When Al3 Co8 Zn2 (R3c) is calculated with PBE, the largest on-site spin moment is 1.740 Bohr magnetons.
When Cs2 F6 Hg1 Mn1 (I4/mmm) is calculated with r2SCAN, the largest on-site spin moment is 4.540 Bohr magnetons.
When Al4 Ga8 V9 (C2/m) is calculated with PBE, the largest on-site spin moment is 0.000 Bohr magnetons.
We ran PBE+U on double perovskite Bi2MnNiO6 (P21/c) and found that its largest on-site spin moment is 3.230 Bohr magnetons.
We ran PBEsol on Mn1 Na5 O5 (C2/c) (collinear AFM, moments changing sign from one (001) plane to the next) and found that its largest on-site spin moment is 1.786 Bohr magnetons and its total energy relative to the ferromagnetically initialized calculation is 0.78 meV per Mn atom.
When TaNb3Ni2C (Fd-3m) is calculated with PBE, the largest on-site spin moment is 0.000 Bohr magnetons.
When Cr2F5 (dichromium pentafluoride) (C2/c) (-0.75% [010] uniaxial strain) is calculated with revPBE, the largest on-site spin moment is 3.722 Bohr magnetons, the strain energy per atom is 0.409 meV per atom and the σ (uniaxial, tension positive) is -1.188 GPa. In experiments on unstrained Cr2F5 (C2/c), the ordered moment is 2.66 μB (for Cr, 2 K, neutron powder diffraction).
When Ca2CoSi2O7 (P-421m) (spins alternating (100) planes) is calculated with PBE, the largest on-site spin moment is 2.375 Bohr magnetons and the energy relative to the ferromagnetically initialized state is -9.96 meV per Co atom. In experiments on Ca2CoSi2O7 (P-421m), the ordered moment is 3.1 μB (for Co, give or take 0.2, at 2 K, by neutron diffraction, on a single crystal).
We ran LDA on Hf1 O8 Ti2 V1 (Pm) (uniaxial [100] strain of +2.4%, laterally clamped) and found that its largest on-site spin moment is 0.940 Bohr magnetons.
We ran PBE on BiNiO3 (bismuth nickel oxide) (R3c) (FM state) (remark: doubtful) and found that its largest on-site spin moment is 0.361 Bohr magnetons. As measured, BiNiO3 (P-1) has an ordered moment of 1.76 μB (for Ni, 5 K, neutron powder diffraction).
When Co1 Ge1 Hf2 Si3 (Cmcm) is calculated with PBE, the largest on-site spin moment is 0.000 Bohr magnetons.
When Hf3Ti2Ga3 (P63/mcm) (+1.6% biaxial strain in the (0001) plane) is calculated with BLYP, the largest on-site spin moment is 0.000 Bohr magnetons.